DFT results

At the rev-vdW-DF2 level, lead monosulfide in P6₃mc ((0001) plane strained biaxially by +2%, remaining dimensions unchanged) shows an E_strain of 4.980 meV atom⁻¹ and a half-trace of the in-plane stress tensor (compression negative) of 1.376 GPa.
According to DFT (PBEsol), Mo2FeB2 in P4/mbm (+2.4% biaxial strain in the (110) plane, other dimensions held) has a near-Fermi-level density of states (DOS, window half-width ≈ 0.2 eV) of 0.564 states/eV per atom, a spin polarization P close to the Fermi level of -31.94 %, a largest local spin magnetic moment μ_spin of 1.713 μB, an E_strain of 25.79 meV atom⁻¹ and a half-trace of the in-plane stress tensor (compression negative) of 15.96 GPa.
At the r²SCAN+SOC level, Ti₅W₄Al in P4/mmm shows a near-Fermi-level density of states (DOS, window half-width ≈ 0.2 eV) of 1.188 states/eV per atom.
At the optB86b-vdW level, Ti₂Nb₂WRu₃ in P4mm (P4mm-ordered, unlike-pair fraction 17%) shows a near-Fermi-level density of states (DOS, window half-width ≈ 0.4 eV) of 0.674 states/eV per atom.
At the DFT (r2SCAN) level, Ba₂SrI₆ in P-62m (+1.6% [11-20] uniaxial strain, lateral dimensions fixed) shows an E_strain of 1.059 meV atom⁻¹ and a uniaxial stress σ (positive in tension) of 0.571 GPa.
According to DFT (PBEsol), platinum has a volume of 15.0 Å3/atom. Measurements on it find a volume of 15.09 Å³/atom (diffraction).
According to mBEEF, Ni3Au in P63/mmc (remark: doubtful: the run may have ended in a false, metastable or unconverged electronic or spin state) has a formation enthalpy of 0.05 eV atom⁻¹.
At the PET-OMAD-S (machine-learned potential) level, In₃Al₂As₂Sb₃ in Cm (biaxial ε∥ = -2%, (001) plane) shows an E_strain of 5.824 meV atom⁻¹ and a half-trace of the in-plane stress tensor (compression negative) of -1.588 GPa.
At the rVV10 level, C₄H₅N₃Te in P-1 shows a formation enthalpy of 0.04 eV atom⁻¹.
According to DD-RSH-CAM, BaSrCa4P2Bi2 in I4mm has a calculated smallest direct gap of 1.612 eV.
According to vdW-DF-C09, Hf₂Co₂Zn in Immm has a near-Fermi-level density of states (DOS, window half-width ≈ 0.2 eV) of 0.843 states/eV per atom.
At the DFT (r2SCAN) level, CrNi₃S₄ in P-43m shows a C44 of 16.54 GPa, a largest local spin magnetic moment μ_spin of 0.529 μB, an isotropic Poisson ratio (VRH) of 0.316, a speed of sound (longitudinal, polycrystalline) of 4.677 km s⁻¹, a S-wave velocity of the polycrystalline material of 2.428 km s⁻¹ and a Debye temperature (elastic) of 312.8 K.
At the DFT (LDA) level, Co₃Pd in Pmmn shows a net magnetic moment μ of 1.33 μ_B/atom.
According to evGW0@PBEsol, PdTeO₃ in P2₁/m (biaxial ε∥ = +1%, (001) plane) has a calculated smallest direct gap of 2.080 eV and a median optical excitation energy of 6.566 eV.
According to DFT (r2SCAN), tetragonal tin(II) oxide (+2.4% shear deformation between [001] and [110]) (remark: doubtful: the gap is so narrow that the bands may be crossed or inverted) has a calculated band-gap energy of 0.08 eV. In the lab, unstrained SnO (P4/nmm) shows a band gap of 0.7 eV (indirect, optical absorption).
At the AM05 level, SrPb5Te6 in C2/m (remark: doubtful: it includes the strain energy of another functional's geometry) shows a formation enthalpy of -0.63 eV atom⁻¹.